{"formula": "GaInO6W", "sg": "P-31c, No. 163", "xc": "vdW-DF-cx", "calculated smallest direct gap [eV]": 2.677}
{"formula": "LaMnO6Sb", "sg": "P312, No. 149", "case": "+2% isotropic strain within the (0001) plane", "xc": "HISS", "calculated band gap [eV]": 4.55}
{"formula": "O6P4S", "sg": "P21/c, No. 14", "case": "at a pressure of 3 GPa", "xc": "HSE06+D3(BJ)", "calculated smallest direct gap [eV]": 4.036, "hole mass (harmonic mean over directions) [m_e]": 0.654}
{"formula": "AgCu2I4", "sg": "P-42m, No. 111", "case": "+2% isotropic strain within the (110) plane", "xc": "MACE-MPA-0 (machine-learned potential)", "volume [Å³ per atom]": 34.6}
{"formula": "Se10Sn3Zr2", "sg": "C2/m, No. 12", "case": "+1.6% uniaxial strain parallel to [010]", "xc": "rSCAN", "calculated band gap [eV]": 0.55}
{"formula": "BaNb2O6", "sg": "Pmma, No. 51", "case": "+2.4% isotropic strain within the (001) plane", "xc": "r²SCAN", "calculated smallest direct gap [eV]": 2.808, "lab value": "unstrained BaNb2O6 (C2221): band gap 3.84 eV (powder, diffuse reflectance)"}
{"formula": "Bi2Sb4Se9", "sg": "P-1, No. 2", "xc": "LDA", "remark": "doubtful: it includes the strain energy of another functional's geometry", "formation energy [eV per atom]": -0.31}
{"formula": "Rh3NiAl4", "sg": "P4/mmm", "xc": "AM05", "formation energy [eV per atom]": -0.98}
{"formula": "CoFe14Pb", "sg": "Cmmm, No. 65", "xc": "WC", "net magnetic moment [μB per atom]": 2.08}
{"formula": "Ge3HfLa2Rh4", "sg": "P-4m2, No. 115", "case": "-1% isotropic strain within the (100) plane", "xc": "PBEsol", "volume [Å³ per atom]": 18.6}
{"formula": "Ir2NiSn", "sg": "P4/mmm, No. 123", "xc": "PBEsol", "elastic Debye temperature [K]": 354.3}
{"formula": "BiN2F5", "sg": "Immm", "xc": "r2SCAN+D3(BJ)", "remark": "doubtful: two programs disagree under rev-vdW-DF2", "volume [Å³ per atom]": 17.0}
{"formula": "H6LiNa2Ni", "sg": "Fm-3m, No. 225", "case": "at a pressure of 3 GPa", "xc": "r²SCAN", "volume [Å³ per atom]": 8.2}
{"formula": "Al2As5In4N", "sg": "P3m1, No. 156", "case": "-2% isotropic strain within the (0001) plane", "xc": "r²SCAN", "strain normal to the (0001) plane [%]": 1.078}
{"formula": "Al2C2Cr3Nb", "sg": "P3m1, No. 156", "xc": "HISS", "volume [Å³ per atom]": 11.5}
{"formula": "Mg2OSc6", "sg": "Fm-3m, No. 225", "case": "-2.4% isotropic strain within the (001) plane", "xc": "MACE-MPA-0 (machine-learned potential)", "volume [Å³ per atom]": 20.8}